Simulation summary

double perovskite barium magnesium tungstate by PBE+U → volume 13.7 Å³/atom; vs measured: volume = 13.32 Å³/atom (diffraction)
hexagonal BaSn5 (space group P6/mmm) by MS2 → volume 30.1 Å³/atom
triclinic LiSrAl3N4 (strontium lithium aluminum nitride) (space group P-1) by PBE → volume 11.7 Å³/atom
FeSi-type GeRu by r²SCAN-L → volume 14.6 Å³/atom
orthorhombic Ba3Dy2P4S16 (space group Pbcn) by r²SCAN+rVV10 → volume 24.6 Å³/atom; vs measured: volume = 24.72 Å³/atom (293 K, diffraction)
Nb2C (space group Pnma) by RPBE → volume 14.3 Å³/atom
ilmenite nickel titanium oxide (space group R-3) by BLYP → volume 10.6 Å³/atom; vs measured: volume = 10.11 Å³/atom (diffraction)
SrTa2O6 (space group Pnma) by LDA → volume 12.7 Å³/atom; vs measured: volume = 13.12 Å³/atom (diffraction)